DFT results

* ThOs2B2 [Fddd], +0.5% biaxial strain in the (010) plane: SevenNet-l3i5 (machine-learned potential) (remark: without LO-TO splitting) highest Γ-point phonon frequency 793 1/cm
* t-zirconia, (001) in-plane biaxial strain of +2.4%, no out-of-plane cell relaxation: CHGNet 0.3.0 (machine-learned potential) (remark: without LO-TO splitting) highest Γ-point phonon frequency 595 1/cm [expt.: unstrained ZrO2 (tetragonal, P42/nmc): highest zone-centre phonon 648 cm⁻¹ (powder, Raman spectroscopy)]
* h-boron nitride [P6_3/mmc, #194], uniaxial strain ε = +2% along [1-100]: vdW-DF-cx (remark: without LO-TO splitting) highest Γ-point phonon frequency 1351 1/cm [expt.: unstrained BN (hexagonal, AA' stacking, P63/mmc): highest zone-centre phonon 1366 cm⁻¹ (Raman spectroscopy)]
* mercuric oxide [F-43m, #216]: LDA (remark: without LO-TO splitting) highest Γ-point phonon frequency 219 1/cm